First-principles data

| compound | symmetry | system | theory | remark | result | experiment |
|---|---|---|---|---|---|---|
| ε-InSe | P-6m2 | at 6 GPa | HSEsol | - | calculated minimum direct band gap 1.329 eV | InSe (P-6m2) at ambient pressure: band gap 1.31 eV (4 K, near-band-edge photoluminescence peak) |
| tetragonal InBSb₂ | No. 115 | +1.6% uniaxial strain along [001] | PBEsol | - | mean transverse normal strain -0.552 % | - |
| tetragonal BaAgZnAs₂ | No. 119 | - | rSCAN | - | ΔH_f -0.6 eV/atom | - |
| monoclinic K₃Lu₃Se₄S₂ | No. 12 | - | CAM-B3LYP | - | mean atomic volume 28 Å³ per atom | - |
| SiO2 | P6322 | +2.4% uniaxial strain along [0001] | r2SCAN | - | mean atomic volume 16 Å³ per atom | unstrained SiO2 (P3221): volume 12.56 Å³/atom (298 K, diffraction) |
| cubic AgICl₆ | No. 225 | - | PBEsol | without LO-TO splitting | highest-frequency Γ mode without LO–TO splitting 256 cm^-1 | - |
| monoclinic VSn₃Se₈ | No. 10 | - | HSEsol | - | largest local spin magnetic moment μ_spin 1.883 Bohr magnetons | - |
| tetragonal NaCu₂PSe₄ | No. 121 | - | PET-OMAD-S (machine-learned potential) | - | mean atomic volume 22 Å³ per atom | - |
| B3 MgTe | - | -0.8% biaxial strain in the (001) plane | PET-OMat-S (machine-learned potential) | - | strain-induced change in total energy 0.318 meV per atom; avg. in-plane stress (+ = tension) -0.201 GPa | - |
| orthorhombic BaLaCuS₂Se | No. 63 | - | r2SCAN | - | hole conductivity effective mass (directional harmonic mean) 0.792 m₀ | - |
| monoclinic Cu2SiS3 | Cc | -1.5% biaxial strain in the (001) plane | r2SCAN | - | static ε_r 10 | - |
| LiNbO2 | R3m | - | vdW-DF-cx | - | mean atomic volume 10 Å³ per atom | LiNbO2 (P63/mmc): volume 9.66 Å³/atom (diffraction) |
| tetragonal MgCu₂Ga | No. 123 | +1.2% shear strain between [100] and [001] | SevenNet-l3i5 (machine-learned potential) | doubtful: it relaxed to a cell whose proportions differ from the given one's by over 8% | strain-induced change in total energy 0.225 meV per atom; τ 0.418 GPa | - |
| tetragonal ZnAg₃Zr₄Bi₄ | No. 107 | on the lattice of Mg3ZnZr4Bi4 | r2SCAN+SOC | - | electronic density of states near the Fermi level (within about 0.4 eV) 0.747 states/eV per atom | - |
| MgCdS2 | P-4m2 | - | RPA@r2SCAN | - | enthalpy of mixing ΔH_mix from the F4̄3m end members MgS and CdS 7.903 meV per atom | - |
| monoclinic In₄HfO₈ | No. 12 | - | r2SCAN+D3(BJ) | - | electron effective mass 0.29 m₀ | - |
| tetragonal AgMgZnGaS₄ | No. 82 | - | PBEsol | - | incompressibility 70 GPa | - |
| orthorhombic Ba₆NaCd₂In₃ | No. 71 | - | PBEsol | - | mean atomic volume 37 Å³ per atom | - |
| ZrAuGa2 | P4/mmm | - | PET-OMat-S (machine-learned potential) | - | incompressibility 107 GPa | - |
| Ca2Ti2SnSiO10 | C2 | - | PET-OMAD-S (machine-learned potential) | without LO-TO splitting | highest-frequency Γ mode without LO–TO splitting 901 cm^-1 | - |
| cubic ZrCoCuZn | No. 216 | - | MS-B86bl | - | mean atomic volume 15 Å³ per atom | - |
| rhombohedral KHCl₂ | No. 166 | - | SevenNet-0 (machine-learned potential) | - | mean atomic volume 30 Å³ per atom | - |
| trigonal Sn₂TiTe₆ | No. 164 | - | HSE06+D3(BJ) | - | electronic density of states near the Fermi level (within about 0.2 eV) 0.262 states/eV per atom | - |
| tetragonal NiPtAl₂ | No. 123 | on the lattice of RuPtAl2 | optPBE-vdW | - | calculated bandgap energy 0.0 eV | - |